Bi2Se (space group P-3m1), +2% biaxial strain in the (10-10) plane by DFT (PBE) (remark: doubtful) → density of states within about 0.4 eV of the Fermi energy 0.462 states/eV per atom, E(ε) − E(0) 3.497 meV atom⁻¹
D03 Cu3Al by DFT (PBE) → density of states within about 0.2 eV of the Fermi energy 0.273 states/eV per atom, Fermi-surface average of vF 11.66 10⁵ m/s
NbSbI (space group P3m1) by PBE+D3(BJ) → atomic volume 25 Å³/atom
RuBi2FeO6 (space group C2/m) by DFT (PBEsol) → ΔHf -1.0 eV/atom
lanthanum orthoniobate (space group P2/c) by SevenNet-l3i5 (machine-learned potential) → atomic volume 14 Å³/atom [measured: LaNbO4 (C2/c): volume = 13.95 Å³/atom (diffraction)]
SnPtS4 (space group P3m1) by HSE06 hybrid DFT → calculated minimum direct band gap 2.276 eV
FeCo2Au4 (space group R-3m) by DFT (PBEsol) → atomic volume 15 Å³/atom
barium dichloride (space group P-62m), -1.5% uniaxial strain along [11-20], other dimensions held by SevenNet-l3i5+D3(BJ) (machine-learned potential) → E(ε) − E(0) 1.156 meV atom⁻¹, uniaxial stress (+ tensile, − compressive) -0.864 GPa
Sr2CdTeO6 (space group C2/m), on the lattice of Sr2MgTeO6 by DFT (PBEsol) → calculated Eg 2.3 eV [measured: unstrained Sr2CdTeO6 (P21/c): band gap = 3.8 eV (powder, diffuse reflectance)]
3R-tungsten(IV) sulfide, at 1 GPa by GFN1-xTB (tight binding) → atomic volume 17 Å³/atom [measured: WS2 (R3m) at ambient pressure: volume = 17.74 Å³/atom (diffraction)]
Ba2ZrHfO6 (space group Fm-3m), on the lattice of Ba2ZrTiO6 by DFT (PBEsol) → nearest-neighbor distance averaged over all atoms 2.205 Å, Hf-site bond length averaged over the 6 nearest neighbours 2.032 Å
InAuO (space group P-42m), at 6 GPa by DFT (PBEsol) → mass density 9.954 g/cm^3, longest O bond length in the first coordination shell 2.144 Å, volume change -7.231 %
SrMnTaO5 (space group C2/c) by PBE+U → maximum local spin moment 3.770 μB
BaAg2Ga (space group R-3m), +1.5% biaxial strain in the (0001) plane by DFT (PBE) → density of states within about 0.2 eV of the Fermi energy 0.586 states/eV per atom
WO2Te (space group P4/mmm) by DFT (PBE) → ΔHf -1.3 eV/atom
Au4NF (space group P-43m), at 5 GPa by B3LYP → calculated Eg 1.2 eV
GaAl2N3 (space group P3m1), +3% shear strain between [11-20] and [1-100] by DFT (PBEsol) (remark: doubtful) → me* 0.38 m₀
Na3TlF6 (space group Fm-3m) by DFT (PBEsol) → ΔHf -2.3 eV/atom
CdCu3O4 (space group P3m1) by r2SCAN meta-GGA → net magnetization 0.4 μ_B/atom
AuAgSn2 (space group P3m1) by SevenNet-l3i5 (machine-learned potential) → elastic stiffness coefficient c44 17.18 GPa, νH 0.407, polycrystalline longitudinal sound velocity 2.896 km/s, polycrystalline shear wave velocity 1.144 km/s, elastic Debye temperature θD 134.1 K
Mg3ZnO4 (space group Cmmm) by PBE+D3 → atomic volume 9 Å³/atom
MgScS2I (space group I-4m2), +0.75% biaxial strain in the (001) plane by DFT (PBEsol) → calculated Eg 2.0 eV
manganous sulfide (space group R-3m) by PBEsol+U → atomic volume 17 Å³/atom [measured: MnS (F-43m): volume = 21.95 Å³/atom (diffraction)]
ZrSn3Se5Te3 (space group P3m1) by PET-OMAD-S (machine-learned potential) (remark: doubtful: it includes the strain energy of another functional's geometry) → ΔHf -0.5 eV/atom